Calculated properties

- CoAgCu₂ (Pmm2), uniaxial [001] strain of +0.8%: GGA-PBEsol net magnetic moment μ 0.39 Bohr magnetons per atom
- zinc silicon nitride (R3m): RPBE+U V/N 10.6 Å³ per atom
- MgTi₁₁Si₈ (P4/m): GGA-PBE DOS near EF (about ±0.4 eV) 0.749 states/eV per atom
- NbWSe₄ (Cm): rev-vdW-DF2 DOS near EF (about ±0.2 eV) 0.516 states/eV per atom
- WSeTe (P3m1): PBE+D3(BJ) V/N 22.0 Å³ per atom
- Li₂VBiO₆ (R3): GGA-PBEsol (remark: doubtful) CBM effective mass 0.66 mₑ
- SrAl₄ (I4/mmm), +1.6% equibiaxial strain in (100): r²SCAN (remark: without LO-TO splitting) highest-frequency Γ mode without LO–TO splitting 350 cm^-1
- Ba₂ZrTiO₆ (Fm-3m), -1.5% [111] uniaxial strain, lateral dimensions fixed: CHGNet 0.3.0 (machine-learned potential) energy difference ΔE with respect to the unstrained lattice 2.455 meV per atom, uniaxial stress (tension positive) -3.740 GPa
- NaLaRu2O6 (I-42m), +1.6% biaxial strain in the (001) plane: optB88-vdW DOS near EF (about ±0.2 eV) 0.719 states/eV per atom, spin polarization near the Fermi level -22.42 %, max. atomic spin moment ms 1.028 μB
- lead zirconate (Amm2), +1.2% equibiaxial strain in (001): GGA-PBE unit cell dimension a 4.213 Å, cell length b 5.996 Å, c-axis length 6.016 Å, density 7.571 g/cc, ⟨dNN⟩ 2.117 Å, shortest Zr nearest-neighbour distance 2.032 Å; vs observed: PbZrO3 (Amm2): a = 4.134, b = 5.89, c = 5.897 Å (diffraction, on the paper's own axes); unstrained PbZrO3 (Pbam): density = 8.3 g/cm³
- Sb2AlAs3 (I-4m2): MS2 DOS near EF (about ±0.2 eV) 0.287 states/eV per atom
- MgZnSi₂O₆ (Cm), +2% [010] uniaxial strain, lateral dimensions fixed: rigid-ion Morse (force field) energy difference ΔE with respect to the unstrained lattice 4.355 meV per atom, uniaxial stress (tension positive) 6.792 GPa
- ordered ZnS₀.₆Se₀.₄ (R3m), uniaxial [1-100] strain of +2.4%: PBE+D3 computed smallest direct gap 1.869 eV
- Y2ZnP2Br2 (R3m): HSE06@PBE computed smallest direct gap 0.945 eV
- Ge7Si5 (P3m1): GGA-PBE unit cell dimension a 3.978 Å, c-axis length 19.48 Å, density 4.035 g/cc, ⟨dNN⟩ 2.420 Å
- ordered In₀.₁₂₅Ga₀.₈₇₅N (P3m1): DFT-LDA V/N 11.6 Å³ per atom
- Ge₂N₂O (Cmc2₁): GGA-PBEsol V/N 13.9 Å³ per atom; vs observed: volume = 13.68 Å³/atom (diffraction)
- WMoO6 (P21), +1.6% biaxial strain in the (001) plane: PET-MAD-S 1.6 (machine-learned potential) (remark: without LO-TO splitting) highest-frequency Γ mode without LO–TO splitting 991 cm^-1
- Ge₅C₃ (P-43m): DFT-LDA ΔHf 0.61 eV atom⁻¹
- NaMg₄LaP₄ (P2/m): GGA-PBEsol directional harmonic mean hole mass ⟨1/mh*⟩⁻¹ 0.356 mₑ, isotropic shear modulus μ (Hill approximation) 38.13 GPa, E_VRH 93.90 GPa
- ordered Si₂.₅Ge₀.₅C₂ (Cm), uniaxial [100] strain of +1%: PET-OMAD-S (machine-learned potential) V/N 12.0 Å³ per atom
- CuRu3 (R-3m): GGA-PBE computed electronic band gap 0.00 eV
- CsHgSbSe₃ (Cmc2₁), (100) biaxial strain, ε∥ = +2%, ε⊥ = 0: PBE0@PBE computed electronic band gap 2.27 eV; vs observed: unstrained CsHgSbSe3 (Cmcm): band gap = 1.6 eV (powder, diffuse reflectance)
- YFe₄Ge₂ (Pnnm): GGA-PBE unit cell dimension a 6.631 Å, cell length b 7.672 Å, c-axis length 4.081 Å; vs observed: a = 7.203 Å (polycrystal, 1.5 K, neutron powder diffraction, on the paper's own axes)